Simulation summary

[DFT-PBEsol] VRu2Zn (space group Fm-3m): formation energy = -0.20 eV/atom
[PET-MAD-S 1.6 (machine-learned potential)] Pb3SnS4 (space group C2/c, No. 15): formation energy = -0.63 eV/atom
[optB86b-vdW] FeIn4 (space group Im-3m): formation energy = 0.06 eV/atom
[DFT-PBEsol] TaNb3N4 (space group C2/c): formation energy = -1.35 eV/atom
[DFT-PBEsol] Ag2CuInS4 (space group I-42m, No. 121): formation energy = -0.23 eV/atom
[MACE-MPA-0 (machine-learned potential)] Ca3Cu3As2Sb (space group P-62m, No. 189): formation energy = -0.69 eV/atom
[hybrid DFT (HSE06)] LiRhSi2 (space group P4/nmm, No. 129): formation energy = -0.49 eV/atom
[DFT (r2SCAN)] IrAl (space group P213, No. 198): formation energy = -0.89 eV/atom; vs experiment: IrAl (Pm-3m): formation enthalpy = -185 kJ/mol (give or take 0.018, by direct synthesis calorimetry)
[DFT (r2SCAN)] LaPtAl2 (space group Cmcm, No. 63) (remark: doubtful: it includes the strain energy of another functional's geometry): formation energy = -0.98 eV/atom
[MACE-MPA-0 (machine-learned potential)] AgCu2PTe4 (space group I-42m): formation energy = -0.04 eV/atom
[hybrid DFT (HSE06)] RbLiAg2Te2 (space group P-3m1, No. 164): formation energy = -0.72 eV/atom
[DFT-PBEsol] CaCrCl6 (space group R-3, No. 148): formation energy = -1.45 eV/atom
[PET-OMat-S (machine-learned potential)] MoCrW (space group P-4m2): formation energy = 0.28 eV/atom
[DFT-PBEsol] Hf4C3O (space group Cmmm, No. 65): formation energy = -1.51 eV/atom
[vdW-DF2] CuAu2In2 (space group P-3m1, No. 164) (remark: doubtful: it includes the strain energy of another functional's geometry): formation energy = 0.13 eV/atom
[hybrid DFT (HSE06)] V7Ir (space group Im-3m): formation energy = -0.34 eV/atom
[DFT (r2SCAN)] Ba2ScBiPb2O9 (space group Cmmm, No. 65): formation energy = -2.04 eV/atom
[DFT (r2SCAN)] Lu2Cu2SrPbTe6 (space group Amm2, No. 38): formation energy = -1.08 eV/atom
[DFT (r2SCAN)] Au3AlSbP (space group P21/m, No. 11) (remark: doubtful: it includes the strain energy of another functional's geometry): formation energy = -0.03 eV/atom
[optB88-vdW] Ba2NiP2 (space group I4/mmm) (remark: doubtful: it includes the strain energy of another functional's geometry): formation energy = -0.76 eV/atom
[DFT (LDA)] Ti5Se6Te4 (space group P-3m1) (remark: doubtful: it includes the strain energy of another functional's geometry): formation energy = -0.95 eV/atom
[DFT-PBEsol] tetragonal YBa2Cu3O6: formation energy = -2.01 eV/atom
[TPSS] SrCd2Au2Al2 (space group R-3m, No. 166): formation energy = -0.34 eV/atom
[DFT-PBEsol] Ga3In2 (space group R-3m): formation energy = 0.07 eV/atom
[DFT (r2SCAN)] Cs3Rb3Bi2 (space group P3m1, No. 156): formation energy = -0.50 eV/atom
[DFT-PBEsol] FeRu5Si4 (space group P4/mmm) (remark: not the ground state): formation energy = -0.56 eV/atom
[DFT-PBEsol] ScAlGe (space group Cmcm, No. 63): formation energy = -0.65 eV/atom
[OFR2] PbHgSSe (space group P2/m, No. 10) (remark: doubtful: it includes the strain energy of another functional's geometry): formation energy = -0.34 eV/atom
[DFT (r2SCAN)] La2Pd5PtSi (space group Cm, No. 8): formation energy = -0.96 eV/atom
[hybrid DFT (HSE06)] CoCu2Ti4 (space group R-3m, No. 166): formation energy = 0.14 eV/atom
[DFT-PBEsol] Au2Pd3NiIn2 (space group Amm2): formation energy = -0.30 eV/atom
[DFT-PBEsol] Hf4Pt3Co (space group Pm, No. 6): formation energy = -0.92 eV/atom